Calculated properties

Calculations on Ag3Pt5 (space group Amm2, orthorhombic) with EAM (force field) yield a mean atomic volume of 15.3 Å3/atom.
With DFT (r2SCAN), we obtain for Ca2AgIn (space group P4/mmm, tetragonal) a mean atomic volume of 26.7 Å3/atom.
Experiment gives ScS (Fm-3m) a volume of 17.23 Å³/atom (diffraction). Calculations on rock-salt ScS with DFT (PBEsol) yield a mean atomic volume of 17.0 Å3/atom.
Experimentally, YAlSi (Cmcm) has a volume of 19.57 Å³/atom (diffraction). With DFT (PBEsol), we obtain for YAlSi (space group P-62m) a mean atomic volume of 19.0 Å3/atom.
With PET-MAD-S 1.6 (machine-learned potential), we obtain for In5GaN6 (space group P3m1, trigonal) a mean atomic volume of 14.9 Å3/atom.
Calculations on Mg3SSe2 (space group Immm, orthorhombic) with DFT (PBEsol) yield a mean atomic volume of 19.2 Å3/atom.
Calculations on LaSeF (space group P63/mmc) with DFT (r2SCAN) yield a mean atomic volume of 21.2 Å3/atom.
Calculations on CaBi2ZrO6 (space group R-3) with DFT (r2SCAN) yield a mean atomic volume of 15.3 Å3/atom.